Calculated properties

With HSE06, we obtain for Pb₃GeTe₄ (space group Pm-3m, #221) a computed direct band gap of 0.59 eV and a bandgap calculated with spin–orbit coupling (SOC) of 0.06 eV.

With HSE06, we obtain for CuCd8Sb15 (space group P1) a computed direct band gap of 0.74 eV.

Calculations on Ca₂V₂O₇ (space group P2₁/c, #14) with HSE06 yield a computed direct band gap of 5.01 eV. Experimentally, Ca2V2O7 (P-1) has a band gap of 2.67 eV (powder, UV-visible absorption edge).

Calculations on RbCuSe₄ (space group P2₁2₁2₁, #19) with HSE06 yield a computed direct band gap of 1.84 eV and a bandgap calculated with spin–orbit coupling (SOC) of 1.82 eV.

With HSE06, we obtain for BaHgS2 (space group Pmc21) a computed direct band gap of 2.03 eV.

With HSE06, we obtain for Ga₄Sb₃As (space group I-42m, #121) a computed direct band gap of 0.88 eV. As measured, GaAs0.25Sb0.75 (alloy, F-43m) has a band gap of 0.68 eV (polycrystal, 300 K, optical).

Calculations on pyrochlore Lu2Zr2O7 (space group Fd-3m) with HSE06 yield a computed direct band gap of 4.08 eV, a bandgap calculated with spin–orbit coupling (SOC) of 4.00 eV, a ρ_calc of 7.62 g cm⁻³ and a decomposition energy ΔE_d (compound minus competing phases) of 95 meV per atom.

With HSE06, we obtain for CdTi₂O₅ (space group Cmcm, #63) a computed direct band gap of 4.41 eV, a ρ_calc of 4.85 g cm⁻³ and a decomposition energy ΔE_d (compound minus competing phases) of 43 meV per atom.

With HSE06, we obtain for CdZnS2 (space group I-42d) a computed direct band gap of 2.60 eV and a bandgap calculated with spin–orbit coupling (SOC) of 2.58 eV.

With HSE06, we obtain for Li₂CaO₂ (space group P-3m1, #164) a computed direct band gap of 6.65 eV.

Calculations on MgCd2Se2S (space group Cmc21) with HSE06 yield a computed direct band gap of 2.46 eV.

With HSE06, we obtain for IrP₃O₉ (space group P-1, #2) a computed direct band gap of 4.34 eV, a ρ_calc of 3.81 g cm⁻³ and a decomposition energy ΔE_d (compound minus competing phases) of -68 meV per atom.

With HSE06, we obtain for Cd₄TeSeS₂ (space group I-4, #82) a computed direct band gap of 1.68 eV and a bandgap calculated with spin–orbit coupling (SOC) of 1.55 eV.

With HSE06, we obtain for Ca₅MnO₆ (space group C2/m, #12) a computed direct band gap of 4.45 eV and a decomposition energy ΔE_d (compound minus competing phases) of 22 meV per atom.

With HSE06, we obtain for MgZrO₃ (space group R32, #155) a computed direct band gap of 5.93 eV.

With HSE06, we obtain for chalcopyrite ZnSnP₂ (space group I-42d, #122) a computed direct band gap of 1.73 eV. In the lab, it shows a band gap of 1.45 eV (chalcopyrite, 300 K, direct, undoped).